Calculated properties

VCuSi2 (Pmma, No. 51) by r²SCAN → average volume per atom 12.5 Å³/atom
RbPaS3 (R-3) by HSEsol → average volume per atom 31.2 Å³/atom
BaZnSbTe4 (C2, No. 5) by r²SCAN → average volume per atom 37.1 Å³/atom
CsMnTe2 (I-4m2) by HSE → average volume per atom 39.1 Å³/atom
CsLiMgH4 (Cm, No. 8) by r²SCAN → average volume per atom 15.2 Å³/atom
Tl2MnF6 (F-43m, No. 216) by HSE → average volume per atom 17.5 Å³/atom
Bi6WO12 (R-3, No. 148) by r2SCAN+rVV10 → average volume per atom 15.2 Å³/atom
Cu2V6O15 (P-1) by r²SCAN → average volume per atom 11.5 Å³/atom
MgCoO3 (P-1, No. 2) by r2SCAN+U → average volume per atom 9.4 Å³/atom
Sr5P2O2 (Pbam, No. 55) by r2SCAN+rVV10 → average volume per atom 24.3 Å³/atom
Pb5Ti6SnO18 (Pmm2, No. 25) by r2SCAN+rVV10 → average volume per atom 12.8 Å³/atom
Cr4Nb5O18 (P42nm) by r2SCAN+U → average volume per atom 11.0 Å³/atom
LiFeTe2 (P-3m1, No. 164) by r²SCAN → average volume per atom 23.4 Å³/atom
LiAsSe2 (Pc, No. 7) by r2SCAN+rVV10 → average volume per atom 21.8 Å³/atom [expt.: LiAsSe2 (Cc): volume 21.74 Å³/atom (100 K, diffraction)]
MnFe2Pt (P4/mmm, No. 123) by r²SCAN → average volume per atom 13.8 Å³/atom
TiO(NO2)(NO3) (P-1, No. 2) by r2SCAN+U+rVV10 → average volume per atom 13.0 Å³/atom
SrB6O10 (P21) by HSE → average volume per atom 8.0 Å³/atom
MnCo3 (Pm-3m, No. 221) by GGA-PBEsol → average volume per atom 10.2 Å³/atom
Ti2SiS5 (P1, No. 1) by r2SCAN+rVV10 → average volume per atom 20.4 Å³/atom
FeScTaO5 (P21/c) by r2SCAN+U → average volume per atom 11.3 Å³/atom
Sr2CrMn2P2O2 (I4/mmm, No. 139) by r²SCAN → average volume per atom 16.7 Å³/atom
ZrW2O7 (P63mc, No. 186) by r2SCAN+rVV10 → average volume per atom 14.1 Å³/atom
K2CuCl4 (P42/mnm, No. 136) by r2SCAN+U → average volume per atom 29.5 Å³/atom
AlRuVO5 (P4/nmm, No. 129) by r2SCAN+U → average volume per atom 12.2 Å³/atom
Sc2MoO5 (C2/c, No. 15) by r²SCAN → average volume per atom 11.4 Å³/atom
Cu3RuO5 (P2/m, No. 10) by r²SCAN → average volume per atom 10.7 Å³/atom
YCo10Al2 (Immm, No. 71) by r²SCAN → average volume per atom 12.6 Å³/atom
Sr2CoPdO4 (P4/mmm, No. 123) by r2SCAN+U → average volume per atom 13.8 Å³/atom
Al2HfN3 (Cmc21, No. 36) by r²SCAN → average volume per atom 11.5 Å³/atom
B-tantalum pentoxide by r2SCAN+rVV10 → average volume per atom 11.8 Å³/atom [expt.: Ta2O5 (Pmmm): volume 12.73 Å³/atom (diffraction)]
Ba2Ru (P-3m1, No. 164) by optB86b-vdW → average volume per atom 37.3 Å³/atom
K4AgCuGeF12 (I41md, No. 109) by r2SCAN+U → average volume per atom 15.8 Å³/atom